- hafnium nitride (P63/mmc): PBEsol (remark: doubtful) avg. Fermi velocity v_F 5.080 10⁵ m/s
- Sn4S2SeTe (R3m): PET-OMat-S (machine-learned potential) compression modulus 32 GPa
- Hf6NO (P-3): AM05 calculated bandgap 0.00 eV
- Hf2ZrSn2Se10 (P-3m1), (0001)-plane biaxial strain: +1%: HSE06+D3 lattice strain Δd/d_0 of the (0001) planes -0.564 %
- Ag2CuAlSe4 (I-4), +3.6% uniaxial deformation along [001], cell otherwise fixed: r²SCAN calculated bandgap 0.00 eV
- Sc5Pt4Sn (P4/mmm), +0.8% uniaxial strain along [100]: PBEsol (remark: doubtful: the k-mesh, or the interpolation on it, may be too coarse) mean atomic volume 18.3 Å^3/atom
- MoO3-II (P21/m), +3% uniaxial strain along [100], other dimensions held: MVS calculated bandgap 2.87 eV; vs lab value: unstrained MoO3 (orthorhombic alpha-MoO3, Pnma): band gap = 3.2 eV
- CdSnSSe (Pmm2): r²SCAN+rVV10 mean atomic volume 24.0 Å^3/atom
- CaMg5Se6 (C2/m), -0.8% biaxial strain in the (100) plane: HSE06 mean atomic volume 21.1 Å^3/atom
- CaLaYCu6 (P6/mmm): PET-OMat-S (machine-learned potential) (remark: without LO-TO splitting) ω_max(Γ) 222 cm^-1
- VSn2O6 (P42/mnm), in the MoSn2O6 lattice: r²SCAN threshold energy for strong absorption (10 per micrometer) 2.528 eV, optical reflectance for 589 nm light 21.36 %, refractive index at 589 nm 2.719, absorption index k at 589 nm 0.013, refractive index at 193 nm 1.911, absorption index k at 193 nm 1.131
- Cr2TaHfC4 (P2/m): LDA (remark: not the ground state) DOS near E_F (about ±0.2 eV) 0.820 states/eV per atom, spin polarization near E_F 35.29 %, maximum local spin moment 1.389 μ_B
- TaNb2W4Ru (R-3m): GAM formation energy from the elements 0.00 eV atom⁻¹
- RuZn4Cd2 (I4/mmm): PBEsol DOS near E_F (about ±0.2 eV) 0.410 states/eV per atom, G_VRH 47.90 GPa, E_Hill 125.2 GPa, elastic modulus C11 196.8 GPa, elastic modulus C12 42.14 GPa, elastic modulus C13 87.73 GPa
- MgNi5Sn (P4/mmm): r²SCAN formation energy from the elements 0.04 eV atom⁻¹
- Mg2Ni2Si3 (C2/m), at 8 GPa: r²SCAN mean atomic volume 13.1 Å^3/atom
- Cd6Zn4Se2TeS7 (Pm): PBEsol (remark: doubtful: the gap is so narrow that the bands may be crossed or inverted) calculated E_g (direct) 0.107 eV
- Fe5Co2Ni (R3m), (0001)-plane biaxial strain: +2.4%: PET-OMat-S (machine-learned potential) E_strain 14.82 meV per atom, half-trace of the in-plane stress tensor (compression negative) 8.380 GPa
- TaMo2 (Fd-3m): PBEsol formation energy from the elements 0.05 eV atom⁻¹
- Cs2MnF2I4 (I4/mmm): PET-OMat-S (machine-learned potential) mean atomic volume 40.2 Å^3/atom
- alpha-gallium oxide, (10-10)-plane biaxial strain: -1.2%: HSE06 c lattice constant 13.30 angstrom, crystal density 6.528 g/cm³, ⟨d_NN⟩ 1.910 angstrom, minimum distance from O to its nearest neighbors 1.906 angstrom, maximum first-shell bond length around oxygen 2.090 angstrom, lattice strain Δd/d_0 of the (10-10) planes 1.006 %; vs lab value: unstrained Ga2O3 (alpha, R-3c): density = 6.44 g/cm³; unstrained Ga2O3 (α (corundum type), R-3c): a = 4.979, c = 13.429 Å (297 K, X-ray diffraction)
- SnPd2SbBi2 (Cm): PET-MAD-S 1.6 (machine-learned potential) (remark: doubtful: it relaxed to a cell whose proportions differ from the given one's by over 8%; without LO-TO splitting) ω_max(Γ) 168 cm^-1
- In3Al2Sb3As2 (Cm), (001)-plane biaxial strain: +2%, cell clamped out of plane: PBEsol E_strain 8.361 meV per atom, half-trace of the in-plane stress tensor (compression negative) 2.183 GPa
- titanium monosilicide (Pm-3m): r²SCAN (remark: doubtful: the cell is unstable against strain in DFT) elastic modulus C11 -124.4 GPa, elastic modulus C12 259.6 GPa, elastic modulus C44 -207.2 GPa